Calculated properties

At the GW (G₀W₀@PBE) level, tetragonal Pb2SSe (P4/nmm) shows a computed min. direct gap of 0.710 eV. Experiment gives PbS0.5Se0.5 (alloy, Fm-3m) a band gap of 0.33 eV (300 K).